First-principles data

When scandium dihydride (ScH₂) (Fm3̄m) (at the lattice parameters of TiH₂) is calculated with r2SCAN, the density of states N(E) averaged over approximately EF ± 0.2 eV is 0.180 states/eV per atom and the average electron speed at the Fermi level is 6.838 10⁵ m/s.
We ran LDA on TiNi₂B (Fm3̄m) and found that its density of states N(E) averaged over approximately EF ± 0.2 eV is 0.707 states/eV per atom and its average electron speed at the Fermi level is 2.574 10⁵ m/s.
We ran PBEsol on BaCd₂P₂ (P3̄m1) and found that its wavenumber of the lowest-lying optical phonon at the Brillouin zone centre (negative if imaginary) is 68.20 cm⁻¹, its average lattice thermal conductivity at 300 K is 5.134 W/(m K), its in-plane (⊥ c) lattice thermal conductivity at 300 K is 5.667 W/(m K), its c-axis lattice thermal conductivity at 300 K is 4.067 W/(m K) and its isotropic average of the lattice thermal conductivity tensor at 300 K in the absence of isotopic disorder is 5.336 W/(m K).
We ran PET-OMAD-S (machine-learned potential) on rock-salt LiBr (Fm-3m) (remark: without LO-TO splitting) and found that its top zone-centre optical mode is 175 cm⁻¹. Experiment gives LiBr (Fm-3m) a highest zone-centre phonon of 171 cm⁻¹ (film, 295 K, far-infrared transmission minimum).
When AgAl₆ (R3̄) is calculated with PBEsol, the density of states N(E) averaged over approximately EF ± 0.2 eV is 0.360 states/eV per atom.
We ran PW91 on InAlN₂ (R3̄m) (applied [11̄00]–[0001] shear of +3.38%) and found that its calculated lowest direct bandgap is 1.871 eV. Measurements on Al0.5In0.5N (alloy, wurtzite, P63mc) find an optical gap of 2.56 eV (film, sputtered on sapphire, degenerate n-type 10^20-10^21 cm-3, Burstein-Moss shifted).
We ran LDA on alpha-scandium and found that its average volume per atom is 22.5 Å^3/atom. Experiment gives it a volume of 25.00 Å³/atom (diffraction).
We ran PBEsol on RuRhAl₂ (P4/mmm) ((1,1) superlattice) and found that its density is 8.153 g/cm³, its mean distance to the closest neighbouring atom is 2.565 Å, its a-axis length is 2.973 Å, its length of lattice vector c is 5.942 Å, its mean bond length at the Ru site for 8-fold coordination is 2.555 Å and its mean bond length at the Rh site for 8-fold coordination is 2.594 Å.
We ran PBEsol on NiCu₃ (P4/mmm) and found that its density of states N(E) averaged over approximately EF ± 0.2 eV is 0.560 states/eV per atom, its average electron speed at the Fermi level is 4.994 10⁵ m/s, its Drude ħω_p (rms average over x, y and z) is 6.425 eV, its ab-plane unscreened plasma frequency is 6.448 eV, its c-axis Drude plasma frequency is 6.379 eV and its bulk resistivity × MFP, directional mean is 7.024 10⁻¹⁶ Ω m².
We ran PBE on TiTaGe₂ (R3̄m) and found that its wavenumber of the lowest-lying optical phonon at the Brillouin zone centre (negative if imaginary) is 134.4 cm⁻¹.
When HfSiC₂ (P4̄m2) is calculated with PET-MAD-S 1.6 (machine-learned potential), the Hill-averaged shear modulus GH is 61.87 GPa, the Hill-averaged Young's modulus is 165.6 GPa, the single-crystal elastic constant C11 is 307.1 GPa, the single-crystal elastic constant C12 is 83.18 GPa, the single-crystal elastic constant C13 is 140.8 GPa and the single-crystal elastic constant C33 is 200.2 GPa.
We ran PBEsol on zinc-blende BeSe (F-43m) (at 4 GPa) and found that its a-axis length is 5.052 Å, its density is 4.534 g/cm³, its mean distance to the closest neighbouring atom is 2.187 Å, its shortest Se nearest-neighbour distance is 2.187 Å, its longest Se bond length in the first coordination shell is 2.187 Å and its ΔV/V is -4.467 %. As measured, BeSe (sphalerite, F-43m) at ambient pressure has a = 5.139 Å (298 K) and a density of 4.315 g/cm³.
When Zn2SSe (P-4m2) (+4.5% biaxial strain in the (001) plane, other dimensions held) is calculated with PBEsol, the calculated bandgap energy is 1.18 eV.
When Ga₂AlPAs₂ (I4̄m2) is calculated with PBEsol, the directionally averaged hole effective mass (harmonic mean) is 0.171 m_0, the Hill-averaged shear modulus GH is 44.63 GPa, the Hill-averaged Young's modulus is 111.8 GPa, the single-crystal elastic constant C11 is 143.1 GPa and the single-crystal elastic constant C12 is 27.53 GPa.
When SrHg (Pm-3m) is calculated with PET-OMAD-S (machine-learned potential), the average volume per atom is 30.0 Å^3/atom. In experiments on SrHg (Pm-3m), the volume is 30.93 Å³/atom (diffraction).
When CsCl-type ruthenium aluminide (-2.25% (111) biaxial strain) is calculated with PET-OMat-S (machine-learned potential), the E(ε) − E(0) is 17.94 meV/atom and the average in-plane stress (σxx + σyy)/2 (tensile > 0) is -9.708 GPa.
When zincblende boron phosphide (at 8 GPa) is calculated with PBEsol, the average lattice thermal conductivity at 300 K is 646.1 W/(m K) and the isotropic average of the lattice thermal conductivity tensor at 300 K in the absence of isotopic disorder is 742.4 W/(m K). In the lab, BP (zincblende, F-43m) at ambient pressure shows a thermal conductivity of 4.6 W/(cm K).
We ran r2SCAN on B19 MoIr (Pmma) and found that its calculated bandgap energy is 0.00 eV. When it is measured, the band gap is 0 eV (a metal, no gap).
When ZnAlInSe₄ (I4̄) is calculated with LDA, the average volume per atom is 24.0 Å^3/atom.
When Al₃PAs₂ (I4̄m2) is calculated with PBEsol (remark: doubtful), the conduction-band effective mass is 0.32 m_0.
We ran PBEsol on NiSi₃P₄ (I4̄2m) (+2% (001) biaxial strain) and found that its E(ε) − E(0) is 7.062 meV/atom and its average in-plane stress (σxx + σyy)/2 (tensile > 0) is 3.226 GPa.
We ran PET-OMat-S (machine-learned potential) on GaAl₂P₃ (I4̄m2) (uniaxial strain ∥ [001]: +0.8%) and found that its E(ε) − E(0) is 0.361 meV/atom and its tension-positive uniaxial stress is 0.708 GPa.
We ran r2SCAN on cubic strontium chloride (uniaxial strain ∥ [111]: -3%) and found that its average volume per atom is 28.3 Å^3/atom. When unstrained SrCl2 (Fm-3m) is measured, the volume is 28.30 Å³/atom (diffraction).
When HfVN₂ (R3m) is calculated with PBEsol, the calculated bandgap energy is 0.00 eV.
When half-Heusler HfNiSi is calculated with PET-OMat-S (machine-learned potential), the average volume per atom is 16.0 Å^3/atom.
We ran GLLB-SC on ZnTe (F-43m) (+1% uniaxial strain along [111]) and found that its directionally averaged hole effective mass (harmonic mean) is 0.213 m_0. When unstrained ZnTe (zincblende, F-43m) is measured, the hole mass is 0.65 m_e.
We ran PBEsol on wurtzite zinc sulfide (P6₃mc) and found that its a-axis length is 3.778 Å, its length of lattice vector c is 6.202 Å, its density is 4.220 g/cm³, its mean distance to the closest neighbouring atom is 2.317 Å, its shortest Zn nearest-neighbour distance is 2.317 Å and its longest Zn bond length in the first coordination shell is 2.320 Å. Measurements on it find a = 3.82, c = 6.26 Å (hexagonal) and a density of 4.09 g/cm³ (wurtzite 2H, X-ray density).
We ran vdW-DF-cx on chalcopyrite GaAlAs₂ and found that its calculated lowest direct bandgap is 1.319 eV.
When AlBP2 (R3m) (-1% uniaxial strain along [11-20]) is calculated with HSE06, the calculated lowest direct bandgap is 2.317 eV.
We ran PBEsol on TiMoN (I4₁md) (remark: doubtful) and found that its phonon resistivity ρph perpendicular to c at T = 300 K is 83.20 micro-ohm cm, its phonon-limited electrical resistivity ρc at 300 K is 178.8 micro-ohm cm, its electron-phonon coupling strength λ is 1.019 and its electron mean free path at 300 K is 1.481 nm.
We ran PBEsol on Na2LiF3 (Immm) and found that its average volume per atom is 11.0 Å^3/atom.
When CsCl-type YTl (Pm3̄m) is calculated with PBEsol, the density is 9.329 g/cm³, the mean distance to the closest neighbouring atom is 3.237 Å, the a-axis length is 3.737 Å and the ⟨d⟩ from the Tl site to its 8 NNs is 3.237 Å. Experimentally, YTl (Pm-3m) has a = 3.751 Å (CsCl type, 298 K).